Calculated properties

Stillinger-Weber (force field) gives monoclinic ordered HgS0.75Te0.25 (space group Pm) a VRH shear modulus G of 20.32 GPa, an aggregate Young's modulus Y (VRH) of 54.80 GPa, an isotropic Poisson ratio (VRH) of 0.349, a speed of sound (longitudinal, polycrystalline) of 3.329 km/s, a polycrystalline transverse sound velocity of 1.604 km/s and a θD from the mean sound velocity of 179.0 K. r2SCAN gives cubic Sn4Cu4Pt3NiSc4 (space group P-43m) (+2% biaxial strain in the (001) plane) a cell volume per atom of 16.7 Å³/atom. GLLB-SC gives 3R β-CuCNS a calculated smallest direct gap of 4.241 eV. As measured, CuCNS (rhombohedral beta-CuCNS, R3m) has a smallest direct gap of 3.84 eV (film, UV-vis absorption). evGW0@r²SCAN gives cubic hafnium orthosilicate (space group F-43m) (-1.2% uniaxial strain along [110]) a calculated smallest direct gap of 7.414 eV.